{"compound": "Ba2ZrTiO6", "space_group": "P4mm", "system": "at 6 GPa", "method": "GGA-PBEsol", "volume [Å^3/atom]": 13.3}
{"compound": "BiI3", "space_group": "No. 162", "method": "PBE+D3(BJ)", "directional harmonic mean hole mass ⟨1/mh*⟩⁻¹ [m_0]": 1.285}
{"compound": "TaNbO5", "space_group": "No. 25", "system": "(100) in-plane biaxial strain of +2%, no out-of-plane cell relaxation", "method": "GGA-PBE", "average nearest-neighbor distance ⟨dNN⟩ [Å]": 1.887, "shortest Nb–neighbor distance in the first coordination shell [Å]": 1.783, "longest Nb–neighbour distance in the first coordination sphere [Å]": 2.282}
{"compound": "MnFeCoAl", "space_group": "No. 216", "method": "GGA-PBEsol", "magnetic moment [μB/atom]": 0.75, "lab value": "saturation moment per atom 0.775 μB (5 K, SQUID magnetometry)"}
{"compound": "HfMoN2", "space_group": "No. 174", "system": "ε_[0001] = +3%, uniaxial", "method": "GGA-PBE", "average strain perpendicular to the loading direction [%]": -0.575}
{"compound": "RuSi2", "space_group": "No. 225", "method": "GGA-PBE", "mean density of states in a window of roughly ±0.2 eV centred on EF [states/eV per atom]": 0.778, "avg. Fermi velocity vF [10⁵ m/s]": 5.427}
{"compound": "In4TeSeS2", "system": "two-dimensional (2D) nanosheet, uniaxial strain of +2% in the sheet plane, transverse to the shortest primitive vector", "method": "HSE06@PBE", "remark": "doubtful", "electron affinity (EA) [eV]": 4.32}
{"compound": "YInAl2N4", "space_group": "No. 47", "system": "under an applied pressure of 5 GPa", "method": "GGA-PBEsol", "volume [Å^3/atom]": 11.0}
{"compound": "Gd5Mn2C6", "space_group": "R-3m", "method": "PBE+U", "lattice parameter a [Å]": 5.461, "c-axis lattice parameter [Å]": 23.32}
{"compound": "AlB4As5", "space_group": "R3m", "method": "PET-MAD-S 1.6 (machine-learned potential)", "bulk modulus [GPa]": 109}
{"compound": "HfZrSi2O8", "space_group": "No. 119", "method": "GGA-PBEsol", "theoretical density [g/cc]": 5.811, "average nearest-neighbor distance ⟨dNN⟩ [Å]": 1.713, "lattice parameter a [Å]": 6.590, "c-axis lattice parameter [Å]": 5.973, "average nearest-neighbor distance at the 8-coordinate Zr site [Å]": 2.194}
{"compound": "Mn4SeTe3", "space_group": "P4mm", "method": "DFT-LDA", "largest on-site spin moment [Bohr magnetons]": 3.924}
{"compound": "Zn3InAlO6", "space_group": "R3m", "system": "-2.4% uniaxial strain along [1-100]", "method": "GGA-PBEsol", "strain-induced change in total energy [meV per atom]": 3.174, "uniaxial tensile stress (negative in compression) [GPa]": -3.470}
{"compound": "InAl2As3", "space_group": "No. 156", "system": "under uniaxial strain of +2.4% in the [0001] direction, other dimensions fixed", "method": "GFN1-xTB (tight binding)", "strain-induced change in total energy [meV per atom]": 3.678, "uniaxial tensile stress (negative in compression) [GPa]": 2.116}
{"compound": "Al2O2Se", "space_group": "No. 139", "method": "GGA-PBEsol", "remark": "without LO-TO splitting", "ω_max(Γ) [cm-1]": 720}
{"compound": "V3Mn", "space_group": "No. 65", "method": "GGA-PBE", "calculated band gap [eV]": 0.00}